Calculated properties

Compound & Symmetry & Case & Method & V/N [Å³/atom] & experiment \\
\hline
hafnium titanate (HfTiO$_{4}$) & Cm, #8 & - & MACE-MPA-0 (machine-learned potential) & 13.1 & - \\
C1 Ge3 & P6$_{3}$mc, #186 & - & GGA-PBE & 17.7 & - \\
Al5 Cu3 Mn3 Zn1 & P4mm, #99 & - & PET-OMat-S (machine-learned potential) & 13.2 & - \\
Cd1 Ge2 Mg1 P4 & I$\bar{4}$, #82 & -1.2% (001) biaxial strain & GGA-PBEsol & 21.8 & - \\
GeTa2C2Sn & P3m1 & - & GGA-PBE & 17.5 & - \\
Si3 Sn2 & Cm, #8 & -1% (001) biaxial strain & GGA-PBE & 26.1 & - \\
Co1 Ni1 Si4 & R$\bar{3}$m, #166 & uniaxially strained by +1% along [11$\bar{2}$0] & GGA-PBEsol & 12.7 & - \\
Ir1 O4 Pt1 & P$\bar{3}$m1, #164 & +0.8% (0001) biaxial strain & r2SCAN+rVV10 & 11.5 & - \\
CaZnO2 & P3m1 & +1% biaxial strain in the (0001) plane & rigid-ion Morse (force field) & 11.4 & - \\
tin dioxide (SnO$_{2}$) & Fd$\bar{3}$m, #227 & - & GGA-PBE & 29.7 & SnO2 (P42/mnm): volume 11.97 Å³/atom (diffraction) \\
SnSi4Ge5 & I-4m2 & -1.2% biaxial strain in the (001) plane & PET-OMat-S (machine-learned potential) & 23.0 & - \\
Al2 Ga1 O6 Sc1 & R3, #146 & -1.5% (0001) biaxial strain & GGA-PBEsol & 9.4 & - \\
Zn2SnSiO6 & R3 & - & GGA-PBE & 10.6 & - \\
In1 O6 Sc1 Y2 & R3, #146 & -2% (10$\bar{1}$0) biaxial strain & PET-OMat-S (machine-learned potential) & 13.3 & - \\
Ge1 O8 Si2 Sn1 & Pmmm, #47 & uniaxially strained by +1% along [010] & MACE-MPA-0 (machine-learned potential) & 9.6 & - \\
Pb3SnTi2O9 & Cmmm & at 3 GPa & PET-OMat-S (machine-learned potential) & 12.8 & - \\